NiAg₂Sn₂ in P6̄m2 | r2SCAN meta-GGA | density 8.921 g/cm^3 | ⟨d_NN⟩ 2.667 angstrom | unit cell dimension a 4.481 angstrom | cell length c 5.479 angstrom | average distance from the Ag site to its 11 nearest neighbors 2.895 angstrom
Na4Se3S in P3m1 | DFT (PBEsol) | E_form -0.81 eV/atom
Ge₃Si₁₁ in R3m, ε_[11̄00] = +1.6%, uniaxial | DFT (PBEsol) | average volume per atom 20.7 A^3/atom
CdZn₃Se₃Te in Pmm2 | LDA+U | average electron effective mass 0.07 m_0
SrVO₂ in R3̄m | HSEsol (remark: not the ground state) | max. atomic spin moment m_s 2.385 μB
lithium indium telluride (LiInTe₂) in P3̄m1, ε_[112̄0] = +0.75%, uniaxial | DFT (PBEsol) (remark: without LO-TO splitting) | top zone-centre optical mode 250 cm^-1
YPdP in P6₃/mmc | r2SCAN+rVV10 | average volume per atom 18.6 A^3/atom
In₂Te in Cmcm, (100) biaxial strain, ε = -1% | r2SCAN meta-GGA | average volume per atom 30.3 A^3/atom
In₄GaP₂Sb₃ in R3m | r2SCAN meta-GGA | unit cell dimension a 4.391 angstrom | cell length c 53.95 angstrom | density 5.287 g/cm^3 | ⟨d_NN⟩ 2.639 angstrom | shortest P–X distance (X in the first shell) 2.555 angstrom | longest center-to-vertex distance in the P coordination polyhedron 2.645 angstrom
B1 indium nitride, ε_biax = -2.4% in the (110) plane, all other strains zero | SOGGA | wavenumber of the lowest-lying optical phonon at the Brillouin zone centre (negative if imaginary) 315.1 cm^-1
delafossite copper gallium oxide | r2SCAN meta-GGA | theoretical E_g^dir 2.192 eV [measured: CuGaO2 (Pna21): band gap = 1.47 eV (powder, diffuse reflectance absorption edge)]
cobalt monogermanide (CoGe) in Pnma | PET-OMAD-S (machine-learned potential) | average volume per atom 12.7 A^3/atom